How well do first-principles methods describe Ni(N2H4)3(NO3)2 (P-3c1)?

### Volume
| source | value | notes |
|---|---|---|
| r²SCAN+rVV10 | 7.66 Å³/atom | calculated |
| expt. | 7.96 Å³/atom | 150 K, diffraction |